- delafossite AgAlO2 (space group R-3m, rhombohedral): GW (G₀W₀@r²SCAN) calculated lowest direct bandgap 4.17 eV, quasiparticle weight at the valence band maximum 0.76, QP weight at the CBM 0.79, calculated E_gap with SO coupling 2.96 eV, calculated smallest same-k valence-to-conduction gap with SOC 4.14 eV [lab value: optical gap = 3.6 eV (powder, diffuse reflectance)]
- K2U3WO12 (space group P-1): DFT-HSE06 calculated lowest direct bandgap 2.86 eV
- NaAgMn2Cl6 (space group R3, rhombohedral): DFT-HSE06 calculated lowest direct bandgap 4.87 eV
- CaB2O4 (space group Cc): DFT-r2SCAN calculated lowest direct bandgap 6.77 eV
- Cu2ZnSnSe3S (space group Cm, monoclinic): DFT-HSE06 calculated lowest direct bandgap 0.72 eV, calculated E_gap with SO coupling 0.68 eV, calculated smallest same-k valence-to-conduction gap with SOC 0.68 eV [lab value: Cu2ZnSn(S0.25Se0.75)4 (alloy, kesterite, I-4): optical gap = 1.1 eV (film, solar cell absorber, S/(S+Se) ratio by EDS, external quantum efficiency)]
- LiAg5F8 (space group C2, monoclinic): DFT-HSE06 calculated lowest direct bandgap 1.54 eV
- KTlCu2F6 (space group I422, tetragonal): r²SCAN+U calculated lowest direct bandgap 2.22 eV, calculated E_gap with SO coupling 2.09 eV
- La2CdCl8 (space group C2/m, monoclinic): DFT-HSE06 calculated lowest direct bandgap 5.31 eV, calculated E_gap with SO coupling 5.14 eV
- K3Sr2NpS6 (space group C2/m, monoclinic): DFT-HSE06 calculated lowest direct bandgap 2.05 eV
- BiIrCl6 (space group C2): DFT-HSE06 calculated lowest direct bandgap 3.09 eV, calculated E_gap with SO coupling 2.38 eV, calculated smallest same-k valence-to-conduction gap with SOC 2.44 eV
- Ba2Ca2OSe2F2 (space group I4/mmm): DFT-HSE06 calculated lowest direct bandgap 4.33 eV, calculated E_gap with SO coupling 4.12 eV
- K3NaZn2F8 (space group P-3m1): DFT-HSE06 calculated lowest direct bandgap 7.09 eV, calculated E_gap with SO coupling 7.07 eV
- DyTeI (space group Pmmn, orthorhombic): DFT-HSE06 (remark: 4f levels left out) calculated lowest direct bandgap 2.02 eV, calculated E_gap with SO coupling 1.74 eV, calculated smallest same-k valence-to-conduction gap with SOC 1.77 eV
- LaAgOS (space group P4/nmm, tetragonal): GW (G₀W₀@r²SCAN) calculated lowest direct bandgap 2.47 eV, quasiparticle weight at the valence band maximum 0.77, QP weight at the CBM 0.80, calculated E_gap with SO coupling 2.46 eV, calculated smallest same-k valence-to-conduction gap with SOC 2.46 eV
- C12H18N4Se2 (space group C2/c): DFT-HSE06 calculated lowest direct bandgap 4.19 eV, calculated E_gap with SO coupling 3.91 eV
- calcite-type VBO3: r²SCAN+U calculated lowest direct bandgap 1.21 eV